Computed values

Calculations on the (001) face of FeSi-type AuBe (9.3 Å film) with LDA yield a work function Φ of 5.0 eV. With GGA-PBE, we obtain for a neutral Cu_{Al} center in theta-Al2Cu in I4/mcm, no. 140 (24-atom cell) an average DOS within approximately ±0.4 eV of the Fermi level of 0.373 states/eV per atom. Calculations on silver copper sulfide in Cmcm, no. 63 with LAK yield a calculated E_g of 0.6 eV. When AgCuS (room-temperature orthorhombic (beta), Cmc21) is measured, the band gap is 1.25 eV (powder, 300 K, diffuse reflectance). With GGA-PBEsol, we obtain for a neutral N interstitial in rock-salt ZrN in Fm-3m (32-atom cell, N-rich) an E_form of 3.0 eV. With LDA, we obtain for rock-salt cadmium selenide (remark: doubtful) an average DOS within approximately ±0.2 eV of the Fermi level of 0.240 states/eV per atom. Calculations on a neutral Vac_{S} center (site 3 of 5) in 15R-zinc sulfide (40-atom cell) with GGA-PBEsol yield an average outward relaxation of the first-neighbor shell around the defect of -0.234 Å and a largest host-atom relaxation distance of 0.575 Å. With GGA-PBEsol, we obtain for the (010) surface of PbCd4S5 in C2/m (5.8 Å film) (remark: doubtful: the gap is so narrow that the bands may be crossed or inverted) a calculated minimum vertical band gap of 0.097 eV. With HSE06@PBE, we obtain for the (110) face of vacancy-ordered double perovskite cesium hexachlorostannate (3.7 Å film) a calculated minimum vertical band gap of 4.543 eV. Experimentally, bulk Cs2SnCl6 (vacancy-ordered double perovskite, Fm-3m) has a band gap of 3.9 eV. With GGA-PBEsol, we obtain for gamma-sodium aluminate a static dielectric constant of 6. Calculations on ordered In0.75Al0.25P in Cm, no. 8 with r²SCAN yield a reciprocal of the direction-averaged inverse hole effective mass of 0.230 m_e. Calculations on B1 lanthanum arsenide with GGA-PBE yield an average DOS within approximately ±0.4 eV of the Fermi level of 0.161 states/eV per atom. Calculations on a two-dimensional structure of Mo1 S1 Se1 in P-3m1, no. 164 (2 layers) with CHGNet 0.3.0+D3(BJ) (machine-learned potential) yield a cleavage energy of 0.5 J/m^2. With GGA-PBE, we obtain for a (001) surface slab of Au1 Cu1 Sn1 (about 13 Å thick ({001} on the underlying tetragonal axes), with In for the outermost Sn) a calculated E_g of 0.0 eV. Calculations on a neutral Ge_{Co} center (4-fold site) in Co7 Ge6 Ti4 in Im-3m, no. 229 (34-atom cell, from the pure elements) with GGA-PBE (remark: doubtful: it includes the strain energy of another functional's geometry) yield an E_form of 2.0 eV. Calculations on galena (PbS) in Fm-3m with GGA-PBE yield a Hill shear modulus of 29.68 GPa, a Young's modulus E in the Hill approximation of 74.91 GPa, an elastic stiffness coefficient c11 of 122.5 GPa, an elastic stiffness coefficient c12 of 17.49 GPa, an elastic stiffness coefficient c44 of 19.87 GPa and a ν (Hill average) of 0.262. When PbS (Fm-3m) is measured, the shear modulus is 27.9 GPa (isotropic average of measured elastic constants), the Young's modulus is 83.3 GPa (galena, isotropic mean value for mineral), the C11 is 127 GPa (galena, single crystal, 298 K), the C12 is 29.8 GPa (300 K), the C44 is 24.8 GPa (cubic) and the Poisson's ratio is 0.28 (galena, isotropic mean value for mineral). Calculations on Hf2 Se3 Te3 Zr1 in Cm, no. 8 with r²SCAN+rVV10 yield a calculated E_g of 0.0 eV. Calculations on Ag substituting for Li in beta-LiAl in Fd-3m (1 in 16) with GGA-PBE yield an energy of substitution of 0.3 eV. Calculations on the (010) face of ordered PdSi0.5Ge0.5 in Pmc2_1, no. 26 (6.2 Å film) with GGA-PBEsol (remark: doubtful) yield an average DOS within approximately ±0.2 eV of the Fermi level of 0.346 states/eV per atom. Calculations on the (010) face of calcium carbide-II in C2/c, no. 15 (8.2 Å film) with PET-OMat-S (machine-learned potential) yield a γ_surf of 0.9 J/m^2. With PBE+D3(BJ), we obtain for a Cl_{S} center (site 2 of 5) in S5 Se1 Ti3 in P3m1, no. 156 (1 in 20) an average DOS within approximately ±0.4 eV of the Fermi level of 0.290 states/eV per atom. Calculations on magnesium acetylide in I4/mmm, no. 139 with HSE06@PBE yield a calculated E_g of 2.9 eV. Calculations on FeB-type hafnium monosilicide with GGA-PBE (remark: doubtful: it includes the strain energy of another functional's geometry) yield an E_form of -0.8 eV per atom. In the lab, it shows a formation enthalpy of -142 kJ/mol (298 K). With r²SCAN, we obtain for ordered Sc0.6In0.2Al0.2N in R3m, no. 160 a calculated widest DOS gap near the Fermi level E_F of 1.310 eV and a calculated E_LUMO − E_HOMO of 1.310 eV. Calculations on a neutral Vac_{Se} center (6-fold site) in Mn1 Ni6 Se8 in Fm-3m, no. 225 (30-atom cell, from the pure elements) with MACE-MPA-0 (machine-learned potential) yield an E_form of 1.8 eV.